Computed values

compound	symmetry	system	theory	remark	highest optical phonon frequency at Γ [cm-1]	experiment
TaAl6	C2/m, #12	-	PET-OMAD-S (machine-learned potential)	without LO-TO splitting	348	-
Cu2HgSnSeS2Te	Cm	-	PET-OMAD-S (machine-learned potential)	without LO-TO splitting	293	-
NaTaF3	Imma, #74	-	GGA-PBEsol	without LO-TO splitting	545	-
Ba2Pd4AuBi3	P-4m2, #115	-	SevenNet-l3i5 (machine-learned potential)	without LO-TO splitting	125	-
Ca2OPo	P4/nmm, #129	-	GGA-PBEsol	without LO-TO splitting	408	-
HfTa4Mo	Amm2, #38	-	MACE-MPA-0 (machine-learned potential)	without LO-TO splitting	162	-
Cd5SeTe4	I-4	-	GGA-PBEsol	without LO-TO splitting	176	-
MnRh2Se4	C2/m, #12	-	SevenNet-l3i5 (machine-learned potential)	without LO-TO splitting	230	-
Ti5Ta	P-62m	-	HSE	without LO-TO splitting	297	-
MgHgCdS3	P3m1, #156	on the lattice of MgHgZnS3	GGA-PBEsol	without LO-TO splitting	419	-
WMoS3Se	-	sheet	GFN1-xTB (tight binding)	without LO-TO splitting	419	-
CuYS2	P-4m2, #115	-	PET-OMat-S (machine-learned potential)	without LO-TO splitting	307	-
TiNi3Au2	Cmmm, #65	-	PET-OMat-S (machine-learned potential)	without LO-TO splitting	257	-
NiCu3Al	I4mm, #107	-	EAM (force field)	doubtful: it relaxed to a cell whose proportions differ from the given one's by over 8%; without LO-TO splitting	267	-
Pt2Ag3	R-3m, #166	-	SevenNet-l3i5 (machine-learned potential)	without LO-TO splitting	161	-
C10H4Cl5NO2S	P-1, #2	-3% uniaxial strain along [001], other dimensions held	r²SCAN+D3(BJ)	without LO-TO splitting	3208	-
Y3Fe3Sn	Cmcm	-	GGA-PBEsol	without LO-TO splitting	322	-
HfNi3Si4	Pm	-	PET-OMat-S (machine-learned potential)	without LO-TO splitting	422	-
CBrN	P4/nmm, #129	at 0.5 GPa	HSE06+D3	without LO-TO splitting	2331	CBrN (Pmmn) at ambient pressure: highest zone-centre phonon = 2190 cm⁻¹ (polycrystal, 78 K, Raman)
EuCo4P3	P4/mmm, #123	-	GGA-PBEsol	without LO-TO splitting	420	-
Hf2Mn4Al3	P-3m1, #164	-	PET-OMat-S (machine-learned potential)	without LO-TO splitting	342	-
CuSbN2	I-42d, #122	-	PBEsol+D3	without LO-TO splitting	568	-
Ge	C2/m, #12	-	r²SCAN	without LO-TO splitting	310	Ge (Fd-3m): highest zone-centre phonon = 300 cm⁻¹ (at room temperature, by Raman spectroscopy, on intrinsic Ge)
Cd3Zn3SeTe5	P2/m, #10	-	PET-OMAD-S (machine-learned potential)	without LO-TO splitting	152	-
Cs2Cd2PBi	P4mm	-	GGA-PBEsol	without LO-TO splitting	208	-
TiPt6Sn	P4/mmm	-	HSE	without LO-TO splitting	235	-
Sr2ZrO2Se2	I4/mmm, #139	-	GGA-PBEsol	without LO-TO splitting	426	-
Co4Pd4Ni	I4/mmm, #139	-	EAM (force field)	without LO-TO splitting	238	-
Mg2LaTaO6	R3, #146	-	GGA-PBEsol	without LO-TO splitting	718	-
tetragonal MgF2	-	+3% biaxial strain in the (110) plane	GGA-PBEsol	without LO-TO splitting	481	unstrained MgF2 (rutile, P42/mnm): highest zone-centre phonon = 511.2 cm⁻¹ (single crystal, 300 K, Raman spectroscopy)
YSc3In2N6	Amm2, #38	-	PET-OMAD-S (machine-learned potential)	without LO-TO splitting	589	-
KCs3I4	Cmmm	-	DFT-LDA	without LO-TO splitting	103	-